First-principles data

With PET-MAD-S 1.6 (machine-learned potential), we obtain for rhombohedral germanium carbide (R3m, #160) a mean atomic volume of 11.9 Å³ per atom.
With CHGNet 0.3.0+D3(BJ) (machine-learned potential), we obtain for wurtzite copper iodide (P63mc, #186) a mean atomic volume of 26.6 Å³ per atom. In experiments on it, the volume is 28.51 Å³/atom (diffraction).
Calculations on orthorhombic HfMoN4Zr2 (Pmm2, #25) with r2SCAN yield an electronic density of states near the Fermi level (within about 0.2 eV) of 0.339 states/eV per atom.
With PBE+D3(BJ), we obtain for tetragonal CCa4I4 (I4/mmm, #139) a mean atomic volume of 28.4 Å³ per atom.
With MACE-MPA-0+D3(BJ) (machine-learned potential), we obtain for TlCu7O4 (P2/m) (remark: without LO-TO splitting) a maximum zone-center phonon frequency (no LO-TO splitting) of 610 cm^-1.
Calculations on monoclinic Mo4SSe6Te (Pm, #6) (+4.5% uniaxial strain parallel to [010]) with LDA yield a mean atomic volume of 20.3 Å³ per atom.
With PBE, we obtain for monoclinic Co2Fe (C2/m, #12) a calculated energy band gap of 0.00 eV.
Calculations on HfTa2C2Si (P-3m1) (at 10 GPa) with LAK yield a calculated energy band gap of 0.00 eV.
Calculations on monoclinic Cd2LaNaP4Zn2 (Pm, #6) (+3% uniaxial strain parallel to [010]) with PBEsol yield a maximum distance from Cd to its first-shell neighbors of 2.629 angstrom and an average lateral strain of -0.811 %.
With PBEsol, we obtain for tetragonal Bi2CaMn (P4/nmm, #129) (remark: not the ground state) a mean atomic volume of 25.8 Å³ per atom. In the lab, it shows a volume of 28.05 Å³/atom (diffraction).
Calculations on B2 AlRu (Pm-3m, #221) (-3% uniaxial strain parallel to [111]) with LDA yield an electronic density of states near the Fermi level (within about 0.2 eV) of 0.734 states/eV per atom, a Fermi velocity averaged over the Fermi surface of 5.890 10⁵ m/s, a strain energy per atom of 13.80 meV per atom and a tension-positive uniaxial stress of -12.08 GPa.
Calculations on trigonal HfS3SeSn (P3m1, #156) with rev-vdW-DF2 yield a formation enthalpy of -1.03 eV per atom.
Calculations on Ga4SeS3 (Pm) with PET-OMat-S (machine-learned potential) yield a G_VRH of 16.28 GPa, an E_Hill of 41.70 GPa, a Hill-averaged Poisson ratio of 0.280, a longitudinal sound speed in the polycrystalline material of 3.729 km s⁻¹, a polycrystalline transverse sound velocity of 2.060 km s⁻¹ and a Debye temperature Θ_D from the average sound velocity of 235.1 K.
Calculations on a sheet of Sn2SiGeSe8 (+4.8% biaxial strain in its plane) with HSE06 yield an IP of 6.67 eV.
Calculations on TaW2Mo (P2/m) (+1% uniaxial strain along [010]) with PBE yield an electronic density of states near the Fermi level (within about 0.2 eV) of 0.381 states/eV per atom, a Fermi velocity averaged over the Fermi surface of 7.481 10⁵ m/s, a strain energy per atom of 1.435 meV per atom and a tension-positive uniaxial stress of 2.925 GPa.
With optB88-vdW, we obtain for tetragonal CoNi3Pt2Si6 (P4mm, #99) a mean atomic volume of 13.0 Å³ per atom.